| formula | space group | system | functional | remark | result | measured |
|---|---|---|---|---|---|---|
| ordered Cd₀.₅Zn₀.₅Se₀.₇₅S₀.₂₅ | Fmm2 | - | PW91 | - | mean electron effective mass 0.09 m_e | - |
| AgYMg | P31m | neutral magnesium vacancy defect (VMg), 27-atom cell, chemical potentials of the pure elements | r2SCAN+D3(BJ)-ATM | doubtful: it includes the strain energy of another functional's geometry | formation energy 1.64 eV | - |
| ZnCd₄MgSe₆ | Pm | antimony incorporated on the selenium sublattice (SbSe) (site 2 of 6), 1 out of 12 | LDA | - | theoretical gap between filled and empty levels 0.000 eV | - |
| ilmenite-type MnGeO3 | R-3 | Sn substituting for Ge, 1 in 8 | r2SCAN | - | net spin moment of the cell 0.001 μB; largest spin moment on one atom 4.514 μB | - |
| Hf3SeS5 | P31m | sheet, 1 layer | LDA | doubtful: it includes the strain energy of another functional's geometry | formation energy -1.58 eV/atom | - |
| RuRhAl2 | P4/mmm | (110) surface, 8.4 Å film | PBE | - | work function 4.79 eV | - |
| HfNiSi | F-43m | (110) surface, 4.0 Å film | rev-vdW-DF2 | - | electron affinity 3.93 eV | - |
| WVSi₄(010) surface | Cmmm | film thickness 15.6 Å | PBEsol | - | mean distance to the nearest neighbour 2.533 Å; distance between the film's outermost nuclei 14.10 Å; shortest distance between two atoms 2.486 Å | - |
| HfZrTi2O8 | P2 | - | SCAN | doubtful: it includes the strain energy of another functional's geometry | energy of mixing from ZrTiO4 and HfTiO4 in the P2/c structure -0.065 meV/atom | - |
| GeSi₂N₄(010) surface | P2₁/m | film thickness 7.4 Å | PBE | doubtful: it includes the strain energy of another functional's geometry | surface energy 2.39 J/m2 | - |
| TaWC | P3m1 | (11-20) surface, 4.6 Å film | PBEsol | - | work function 3.88 eV | - |
| Al₂Co₂Ti | I4mm | - | PBE | doubtful: it includes the strain energy of another functional's geometry | formation energy -0.44 eV/atom | - |
| AlGaSbBi | I2₁2₁2₁ | - | r2SCAN | doubtful: it includes the strain energy of another functional's geometry | formation energy -0.12 eV/atom | - |
| In2TeSe | R3m | - | r2SCAN+D3(BJ) | - | lowest optical phonon at the zone centre (negative if imaginary) 37.32 cm⁻¹ | - |
| GaAl₂In₃N₆(010) surface | Cm | film thickness 14.9 Å | PBEsol | - | mean distance to the nearest neighbour 1.937 Å; distance between the film's outermost nuclei 13.71 Å; shortest distance between two atoms 1.811 Å | - |
| TiZrHfSe₆ | R3 | two-dimensional (2D) nanosheet, number of layers: 1 | rev-vdW-DF2 | - | formation energy -1.21 eV/atom | - |
| ordered Mg₂Si₀.₅Ge₀.₅(11-20) surface | R-3m | film thickness 9.0 Å | PBEsol | - | theoretical band gap 0.41 eV | - |
| ordered Hf₀.₅Ti₀.₅O₂(001) surface | P2₁ | film thickness 10.2 Å | PBEsol | - | mean distance to the nearest neighbour 1.933 Å; distance between the film's outermost nuclei 9.815 Å; shortest distance between two atoms 1.821 Å | - |
| ordered Hf₃Zr₀.₅Ti₀.₅CN₃ | Pm | - | PBE | - | lattice constant a 5.586 Å; lattice constant b 3.222 Å; lattice constant c 10.65 Å | - |
| Ta₂O₅(010) surface | Cmmm | film thickness 13.1 Å | HSE06@PBE | - | theoretical smallest direct gap 3.756 eV | bulk Ta2O5 (Amm2): band gap = 4.0 eV (powder, diffuse reflectance) |
| SnMn₃(0001) surface | P6₃/mmc | film thickness 6.4 Å | vdW-DF-C09 | - | work function 4.40 eV | - |
| InSc₂N₃(110) surface | I4/mmm | film thickness 6.7 Å | PBE | - | ionization energy 3.88 eV | - |
| Sn₂CuAu | P3m1 | - | r2SCAN | - | density of states within about 0.4 eV of the Fermi level 0.312 states/eV per atom | - |
| ScYN₂(110) surface | P4/mmm | film thickness 7.1 Å | PET-MAD-S 1.6 (machine-learned potential) | - | surface energy 1.15 J/m2 | - |